DFT results

- cerium-doped ZrO2, antipolar orthorhombic phase (Pbca), dopant concentration 6.25% of cation sites, clamped to the polar phase's (001) plane at 0% biaxial strain, in its own lowest orientation, one quasi-random Zr30Ce2O64 cell: DFT (r2SCAN) (remark: not checked against measurements) calculated band gap (counting any defect levels) 2.48 eV
- anatase TiO2 with 1 B for Ti and 1 interstitial H in 8 formula units, lowest arrangement found, stress-free, space group P1: HSE06 on r2SCAN+rVV10 geometries (remark: not checked against measurements) calculated band gap 3.63 eV
- La,Ti-codoped polar orthorhombic (Pca2_1) ZrO2 with La on 6.25% and Ti on 3.12% of the cation sites and compensating vacancies on 1.56% of the O sites, stress-free, one quasi-random Zr29La2TiO63 cell: HSE06 on r2SCAN+rVV10 geometries (remark: not checked against measurements) calculated band gap (counting any defect levels) 4.67 eV
- layered hexagonal AlN alloyed with Y (16.7% of the cation sublattice), flat layers imposed, clamped to the wurtzite phase's (0001) plane at -3% biaxial strain, one quasi-random Al40Y8N48 cell: HSE06 on r2SCAN+rVV10 geometries (remark: this method missed its lab check) calculated band gap (counting any defect levels) 2.96 eV
- wurtzite GaN with 16.7% Sc on the cation sublattice, (0001) film at +1% biaxial strain, one quasi-random Ga40Sc8N48 cell: HSE06 on r2SCAN+rVV10 geometries (remark: this method missed its lab check) calculated band gap (counting any defect levels) 3.40 eV
- Mg+Zr co-substituted GaN in the zinc blende structure (cation site fractions: Mg 25%, Zr 25%), stress-free, one quasi-random Ga24Mg12Zr12N48 cell: DFT (LDA) (remark: the same calculation in HSE06 missed its lab check) calculated band gap (counting any defect levels) 1.62 eV
- polar orthorhombic (Pca21) ZrO2 with La on 6.25% of the cation sites and compensating vacancies on 1.56% of the O sites, (001) film at -2% biaxial strain, one quasi-random Zr30La2O63 cell: HSE06 on r2SCAN+rVV10 geometries (remark: not checked against measurements) calculated band gap (counting any defect levels) 5.00 eV
- Y-doped monoclinic HfO2 (P21/c) with Y on 18.8% of cation sites and charge-compensating vacancies on 4.69% of O sites, stress-free, one quasi-random Hf26Y6O61 cell: hybrid DFT (HSE06) (remark: not checked against measurements) calculated band gap (counting any defect levels) 5.39 eV
- Ruddlesden-Popper Sr2TiO4 supercell (4 f.u.) in which Pb replaces 2 of the Sr atoms, lowest arrangement found, stress-free, space group P-1: DD-PBE0 on r2SCAN+rVV10 geometries (remark: not checked against measurements) calculated band gap 2.76 eV
- ZB Al0.75Sc0.25N:Ca (Ca on 12.5% of cation sites, compensating V_N on 4.17% of N sites), stress-free, one quasi-random Al30Sc12Ca6N46 cell: HSE06 on r2SCAN+rVV10 geometries (remark: this method missed its lab check) calculated band gap (counting any defect levels) 2.59 eV
- a 3-layer stack of MoS2 in AbA BcB AbA stacking, sites lettered from the bottom, anions in capitals: HSE06 on r2SCAN+rVV10 geometries (remark: not checked against measurements) calculated band gap 1.58 eV
- polar orthorhombic Hf0.5Zr0.5O2 (space group 29) with a cation-site Ti fraction of 6.25%, clamped to the polar phase's (111) plane at +2% biaxial strain, in its own lowest orientation, one quasi-random Hf15Zr15Ti2O64 cell: DFT (LDA) (remark: not checked against measurements) calculated band gap (counting any defect levels) 2.99 eV
- Gd,Ti-codoped polar orthorhombic (Pca2_1) Hf0.5Zr0.5O2 with Gd on 12.5% and Ti on 6.25% of the cation sites and compensating vacancies on 3.12% of the O sites, stress-free, one quasi-random Hf13Zr13Gd4Ti2O62 cell: HSE06 on r2SCAN+rVV10 geometries (remark: not checked against measurements; the polar phase is strongly distorted; 4f levels left out) calculated band gap (counting any defect levels) 4.58 eV
- layered perovskite distrontium titanate: DD-PBE0 on r2SCAN+rVV10 geometries calculated band gap 3.82 eV; vs expt.: optical gap 3.46 eV (from a Tauc plot for an indirect gap, at an unstated temperature, by diffuse reflectance, on a powder)
- scandium-doped Hf0.5Zr0.5O2 in the polar Pca2_1 phase, Sc on 12.5% of cation sites with compensating V_O on 3.12% of O sites, stress-free, one quasi-random Hf14Zr14Sc4O62 cell, lowest unconstrained path found for polarization reversal in 32 formula units: HSE06 on r2SCAN+rVV10 geometries calculated band gap (at the transition state) 5.39 eV
- layered hexagonal Al0.75Sc0.25N (layers constrained to be planar) co-doped with 2.08% Mg on the cation sublattice and 2.08% O on the anion sublattice, stress-free, one quasi-random Al35Sc12MgN47O cell: HSE06 on r2SCAN+rVV10 geometries (remark: this method missed its lab check) calculated band gap (counting any defect levels) 3.04 eV
- B-doped antipolar orthorhombic Pbca ZrO2 with 12.5% B on the cation sites and 3.12% charge-compensating O vacancies on the O sites, stress-free, one quasi-random Zr28B4O62 cell: DFT (LDA) (remark: not checked against measurements) calculated band gap (counting any defect levels) 3.48 eV
- monoclinic (P21/c) ZrO2 with Al on 6.25% of the cation sites and Ta on 6.25% of the cation sites, clamped to the polar phase's (001) plane at 0% biaxial strain, in its own lowest orientation, one quasi-random Zr28Al2Ta2O64 cell: DFT (r2SCAN) (remark: not checked against measurements) calculated band gap (counting any defect levels) 4.01 eV
- scandium-doped ZrO2 in the polar Pca2_1 phase, Sc on 6.25% of cation sites with compensating V_O on 1.56% of O sites, clamped to the polar phase's (001) plane at -2% biaxial strain, in its own lowest orientation, one quasi-random Zr30Sc2O63 cell: DFT (r2SCAN) (remark: not checked against measurements) calculated band gap (counting any defect levels) 3.88 eV
- tetragonal (P42/nmc) ZrO2 with Bi on 6.25% of the cation sites and compensating vacancies on 1.56% of the O sites, stress-free, one quasi-random Zr30Bi2O63 cell: DFT (r2SCAN) (remark: not checked against measurements) calculated band gap (counting any defect levels) 3.73 eV
- Hf0.25Zr0.75O2, polar orthorhombic phase (Pca21), stress-free, one quasi-random Zr24Hf8O64 cell: hybrid DFT (HSE06) calculated band gap 5.65 eV
- ilmenite CaHfO3, stress-free, space group R-3: HSE06 on r2SCAN+rVV10 geometries (remark: not checked against measurements; the ilmenite-type cell's phonons weren't tested) calculated band gap 6.72 eV
- a bilayer of α-In2Se3 (fourfold side down) on α-In2Se3 (fourfold side up) in AcBbA BcCaB stacking, under a vertical pressure of 1 GPa, sites lettered from the bottom, anions in capitals: r2SCAN+rVV10 (remark: not checked against measurements; a layer's own planes slip at some shifts, so it may keep its form only by symmetry) calculated band gap 0.93 eV
- polar orthorhombic (Pca21) Hf0.5Zr0.5O2 with Al on 6.25% of the cation sites and compensating vacancies on 1.56% of the O sites, (111) film at +1% biaxial strain, one quasi-random Hf15Zr15Al2O63 cell, uniform polarization reversal with oxygen crossing the cation planes, through Pbcm: HSE06 on r2SCAN+rVV10 geometries calculated band gap (at the transition state) 4.92 eV
- polar orthorhombic (Pca21) HfO2, (011) film at -3% biaxial strain: HSE06 on r2SCAN+rVV10 geometries (remark: not checked against measurements) calculated band gap 6.07 eV
- wurtzite ZnO with 25% Be on the cation sublattice, (0001) film at -1% biaxial strain, one quasi-random Zn36Be12O48 cell: DFT (PBEsol) (remark: the same calculation in HSE06 missed its lab check) calculated band gap (counting any defect levels) 1.55 eV
- tetragonal (P42/nmc) HfO2 with Ba on 6.25% of the cation sites and compensating vacancies on 3.12% of the O sites, clamped to the polar phase's (001) plane at 0% biaxial strain, in its own lowest orientation, one quasi-random Hf30Ba2O62 cell: HSE06 on r2SCAN+rVV10 geometries (remark: not checked against measurements; the tetragonal cell is distorted, and is tetragonal only on average) calculated band gap (counting any defect levels) 5.85 eV
- 6L WS2 (AbA/BcB/AbA/BcB/AbA/BcB), sites lettered from the bottom, anions in capitals: HSE06 on r2SCAN+rVV10 geometries (remark: not checked against measurements) calculated band gap 1.68 eV
- vacancy-compensated antipolar Pbca-Hf0.5Zr0.5O2 (12.5 cation% Al, 6.25 cation% Ge, 3.12% of O sites vacant), stress-free, one quasi-random Hf13Zr13Al4Ge2O62 cell: HSE06 on r2SCAN+rVV10 geometries (remark: not checked against measurements) calculated band gap (counting any defect levels) 5.05 eV
- (100) 180° DW in polar Pca21-phase ZrO2, with the tetragonal pattern kept and the polar layers shifted by half a cell, strained across the polar axis by 0% along a and -3% along b: HSE06 on r2SCAN+rVV10 geometries (remark: not checked against measurements) calculated band gap (of a single domain, on the supercell's k-mesh) 5.44 eV, calculated band gap (with the walls, on the supercell's k-mesh) 5.44 eV, valence band maximum relative to that of a single domain 0.04 eV, conduction band offset relative to a single domain 0.04 eV
- polar orthorhombic HfO2 (S.G. 29, Pca21), 1.56% O site vacancies, uncompensated, (111) film at +2% biaxial strain, Hf32O63 cell: r2SCAN+rVV10 (remark: not checked against measurements) calculated band gap (counting any defect levels) 1.99 eV
- RP Ca3Zr2O7, (001) film at -2% biaxial strain, space group Cmc21: DD-PBE0 on r2SCAN+rVV10 geometries (remark: not checked against measurements) calculated band gap 6.32 eV